Computed values

| compound | symmetry | functional | result | measured |
|---|---|---|---|---|
| CrNbMoO6 | C2/c, #15 | r²SCAN+U | site-resolved magnetic moment (Cr) 2.42 μB; site-resolved magnetic moment (Nb) 0.06 μB; site-resolved magnetic moment (Mo) 1.18 μB | - |
| ZrPdAl | Cmcm, #63 | r²SCAN | reflectance at 450 nm 47 %; reflectance at 550 nm 49 %; reflectance at 633 nm 55 %; reflectance at 650 nm 55 % | - |
| Sn2OF2 | P21/m, #11 | r²SCAN+rVV10 | DOS effective mass m_d* of the conduction band 1.2 m_0; electron effective density of states (Nc) at 300 K 3.3e+19 cm⁻³; energy separation between the two lowest conduction bands 0.00 eV; effective mass of a hole (m*_h) 1.1 m_0; valence-band density-of-states effective mass 1.1 m_0; effective density of states for holes at T = 300 K 2.9e+19 cm⁻³ | - |
| silver(II) fluoride | Cmce, #64 | r²SCAN+rVV10 | theoretical minimum direct energy gap 0.97 eV | AgF2 (alpha-AgF2, Pbca): band gap = 2.2 eV (ceramic, spectroscopic ellipsometry) |
| LaYAg4 | Cmmm, #65 | r²SCAN | free-carrier plasma energy without interband screening 3.86 eV; lowest unscreened intraband plasma energy over electric-field directions 3.60 eV; lowest plasmon frequency 10.28 eV; plasmonic figure of merit −ε′/ε″ at 633 nm 0.03; solar absorptance at zero transmittance 45 %; visible transmittance T_vis at a film thickness of 10 nm 26 % | - |
| Y2FeNi3P4 | P-4m2, #115 | r²SCAN | electron occupation of the 4d subshell per yttrium atom 2.3; electron occupation of the 3d subshell per iron atom 6.9; barycentre of the filled part of the Fe 3d band referenced to the Fermi energy -2.42 eV; electron occupation of the 3d subshell per nickel atom 8.8; barycentre of the filled part of the Ni 3d band referenced to the Fermi energy -2.79 eV; electron occupation of the 3p subshell per phosphorus atom 3.7 | - |
| CsRbNa2S2 | P4mm, #99 | HSE06 | theoretical band gap 3.45 eV | - |
| Hf5MoZn4 | P4/mmm | r²SCAN | abs. cross section per particle volume (small sphere in water, 400–700 nm) 12 μm²/μm³; abs. cross section per particle volume (small sphere in water, 700–1350 nm) 5.1 μm²/μm³ | - |
| Ta2Se3 | P21/m, #11 | r²SCAN | second-order elastic constant C46 17.7 GPa | - |
| Sr2WMoO6 | P21/c, #14 | HSE06 | theoretical minimum direct energy gap 1.16 eV | - |
| NaYbAs2O7 | C2, #5 | r²SCAN | atomic volume 14.1 Å³ per atom | - |
| Mg2Pt9Sn | P4/mmm | r²SCAN | total DOS at the Fermi energy calculated with SOC 0.73 per eV per atom | - |